CrB-type yttrium monosilicide, +2.4% biaxial strain in the (100) plane / RPBE / V/N: 22.8 Å^3/atom
Al2GaAs3 (I-4m2, no. 119), +3% biaxial strain in the (110) plane / SCAN / V/N: 23.5 Å^3/atom
B20 cobalt monogermanide / SevenNet-0 (machine-learned potential) / V/N: 12.6 Å^3/atom
MoGeSi (Cmcm, no. 63), +2% biaxial strain in the (010) plane / PET-MAD-S 1.6 (machine-learned potential) / V/N: 14.6 Å^3/atom
NaYSeTe (R3m, no. 160) / DFT-PBE / V/N: 28.9 Å^3/atom
α-lithium aluminum oxide, +0.8% uniaxial strain along [1-100] / vdW-DF-C09 / V/N: 8.3 Å^3/atom [measured: unstrained LiAlO2 (P41212): volume 10.43 Å³/atom (345 K, diffraction)]
In3GaTe4 (I-42m, no. 121) / DFT-PBEsol / V/N: 29.5 Å^3/atom
Cu2ZnGeTe4 (I-4, no. 82), -1.6% biaxial strain in the (001) plane / MACE-MPA-0 (machine-learned potential) / V/N: 28.0 Å^3/atom